* RhCo in #166, ε_[112̄0] = +2%, uniaxial: PBEsol calculated band gap 0.00 eV
* Sn₆C₅Ge in #157: LDA calculated band gap 0.35 eV
* GeTe in #216: PBEsol calculated band gap 0.00 eV; vs measured: GeTe (R3m): optical gap 0.5 eV
* ZrMoCSi in #160: optB88-vdW calculated band gap 0.00 eV
* CsGaF4 in I-4m2: HSE06@PBE calculated band gap 8.02 eV
* Li₇TiO₆ in #146: WC calculated band gap 0.00 eV
* PbZnSeTe in #160: HSE06 calculated band gap 1.32 eV
* Mg₃Li₂Au in #164, (101̄0) in-plane biaxial strain of -1.5%: RPBE calculated band gap 0.00 eV
* Y₄Sc₃InN₈ in #10, ε_[001] = +2%, uniaxial: HSE06 calculated band gap 1.37 eV
* CsI in Fm-3m, -1.5% biaxial strain in the (001) plane: HSE06@PBE calculated band gap 4.98 eV; vs measured: unstrained CsI (Pm-3m): band gap 6.2 eV
* CsKGe2Br6 in Pm, on the lattice of CsRbGe2Br6: PBE0@PBE calculated band gap 4.73 eV
* w-BN in #186, ε_[112̄0] = -1.5%, uniaxial: non-SCC DFTB (tight binding) calculated band gap 8.73 eV; vs measured: unstrained BN (phase not stated): band gap 5.9 eV (298 K)
* SrCdSnH₂ in #156: PBEsol calculated band gap 0.00 eV
* Li₂HfO₃ in #12, ε_biax = +3% in the (001) plane, all other strains zero: LDA calculated band gap 3.94 eV
* InGa2PBi2 in I-4m2, -1.5% biaxial strain in the (001) plane: LDA calculated band gap 0.00 eV
* BaZrO₂Cl₂ in #99: LDA calculated band gap 1.69 eV
* LaLuO3 in P3m1, at 4 GPa: GW (G₀W₀@PBE) (remark: doubtful: the result may have an error that comes from the set-up or the analysis) calculated band gap 4.84 eV; vs measured: LaLuO3 (Pnma): optical gap 5.6 eV (at an unstated temperature, on a single crystal)
* NaCuSe in P4/nmm: PBE+D3(BJ)+U calculated band gap 0.87 eV
* GaAl₂N₃ in #36, cell parameters taken from InAl₂N₃: B3LYP calculated band gap 4.20 eV; vs measured: GaAl2N3 (alloy, P63mc): band gap 4.87 eV (film, optical transmittance and reflectance)
* Sn₂S₃Se in #46: optB86b-vdW calculated band gap 0.74 eV
* SnSi₄CGe₄ in #8, (001) in-plane biaxial strain of +0.8%: PBEsol calculated band gap 0.00 eV
* Fe₇Co₅Ni₂ in #10, ε_[001] = -1%, uniaxial: PBEsol calculated band gap 0.00 eV
* LaYAl₂O₆ in #44, shear strain of +5.4% between the [001] and [100] directions: TPSS calculated band gap 4.21 eV
* ErPt₂Si₂ in #139: PBEsol calculated band gap 0.00 eV